Simulation summary

[Boltzmann equation in r2SCAN] defect chalcopyrite CdAl2Se4 [I-4]: share of the lattice thermal conductivity that is tunnelling between modes at 300 K by the Boltzmann equation in r2SCAN = 1.00 %, ratio of the best direction's lattice thermal conductivity to the worst's at 300 K by the Boltzmann equation in r2SCAN = 1.05, lattice thermal conductivity in its worst direction at 300 K by the Boltzmann equation in r2SCAN = 4.81 W/(m K), mean width of the phonons, as a share of their frequency, at 300 K by the Boltzmann equation in r2SCAN = 1.00 %, mean lattice thermal conductivity at 300 K by the Boltzmann equation in r2SCAN = 4.88 W/(m K), mean lattice thermal conductivity in r2SCAN at 300 K in grains of 20 nm = 1.26 W/(m K)
[Boltzmann equation in r2SCAN] ZnTe: share of the lattice thermal conductivity that is tunnelling between modes at 300 K by the Boltzmann equation in r2SCAN = 1.00 %, ratio of the best direction's lattice thermal conductivity to the worst's at 300 K by the Boltzmann equation in r2SCAN = 1.00, lattice thermal conductivity in its worst direction at 300 K by the Boltzmann equation in r2SCAN = 19.07 W/(m K), mean width of the phonons, as a share of their frequency, at 300 K by the Boltzmann equation in r2SCAN = 1.00 %, mean lattice thermal conductivity in r2SCAN at 300 K = 19.07 W/(m K) [measured: thermal conductivity = 18 W/(m K) (300 K)]
[Boltzmann equation in r2SCAN] OsSb4 [C2/m]: share of the lattice thermal conductivity that is tunnelling between modes at 300 K by the Boltzmann equation in r2SCAN = 0.21 %, ratio of the best direction's lattice thermal conductivity to the worst's at 300 K by the Boltzmann equation in r2SCAN = 1.55, lattice thermal conductivity in its worst direction at 300 K by the Boltzmann equation in r2SCAN = 12.31 W/(m K), mean width of the phonons, as a share of their frequency, at 300 K by the Boltzmann equation in r2SCAN = 0.34 %, mean lattice thermal conductivity in r2SCAN at 300 K = 15.7 W/(m K)
[Boltzmann equation in r2SCAN+rVV10] wurtzite MgSe: share of the lattice thermal conductivity that is tunnelling between modes at 300 K by the Boltzmann equation in r2SCAN = 0.00 %, ratio of the best direction's lattice thermal conductivity to the worst's at 300 K by the Boltzmann equation in r2SCAN = 1.18, lattice thermal conductivity in its worst direction at 300 K by the Boltzmann equation in r2SCAN = 21.99 W/(m K), mean width of the phonons, as a share of their frequency, at 300 K by the Boltzmann equation in r2SCAN = 0.70 %, mean lattice thermal conductivity in r2SCAN with dispersion forces at 300 K = 23.3 W/(m K)
[Boltzmann equation in r2SCAN] PtS [P42/mmc]: share of the lattice thermal conductivity that is tunnelling between modes at 300 K by the Boltzmann equation in r2SCAN = 0.09 %, ratio of the best direction's lattice thermal conductivity to the worst's at 300 K by the Boltzmann equation in r2SCAN = 1.03, lattice thermal conductivity in its worst direction at 300 K by the Boltzmann equation in r2SCAN = 73.60 W/(m K), mean width of the phonons, as a share of their frequency, at 300 K by the Boltzmann equation in r2SCAN = 0.21 %, mean lattice thermal conductivity in r2SCAN at 300 K = 75.1 W/(m K)
[Boltzmann equation in r2SCAN+rVV10] CaCdSeS [P3m1]: share of the lattice thermal conductivity that is tunnelling between modes at 300 K by the Boltzmann equation in r2SCAN = 2.98 %, ratio of the best direction's lattice thermal conductivity to the worst's at 300 K by the Boltzmann equation in r2SCAN = 1.46, lattice thermal conductivity in its worst direction at 300 K by the Boltzmann equation in r2SCAN = 2.71 W/(m K), mean width of the phonons, as a share of their frequency, at 300 K by the Boltzmann equation in r2SCAN = 3.31 %, mean lattice thermal conductivity in r2SCAN with dispersion forces at 300 K = 3.55 W/(m K)
[Boltzmann equation in r2SCAN+rVV10] CdZn2Se3 [Cc]: share of the lattice thermal conductivity that is tunnelling between modes at 300 K by the Boltzmann equation in r2SCAN = 2.67 %, ratio of the best direction's lattice thermal conductivity to the worst's at 300 K by the Boltzmann equation in r2SCAN = 1.13, lattice thermal conductivity in its worst direction at 300 K by the Boltzmann equation in r2SCAN = 5.58 W/(m K), mean width of the phonons, as a share of their frequency, at 300 K by the Boltzmann equation in r2SCAN = 1.65 %, mean lattice thermal conductivity at 300 K by the Boltzmann equation in r2SCAN = 5.91 W/(m K)
[Boltzmann equation in r2SCAN+D4] WSeS [P-3m1]: share of the lattice thermal conductivity that is tunnelling between modes at 300 K by the Boltzmann equation in r2SCAN = 0.00 %, mean lattice thermal conductivity at 300 K by the Boltzmann equation in r2SCAN = 55.06 W/(m K), mean width of the phonons, as a share of their frequency, in r2SCAN with dispersion forces at 300 K = 0.2 %, lattice thermal conductivity in r2SCAN with dispersion forces at 300 K in the worst direction = 1.86 W/(m K), ratio of the best direction's lattice thermal conductivity to the worst's at 300 K by the Boltzmann equation in r2SCAN = 43.88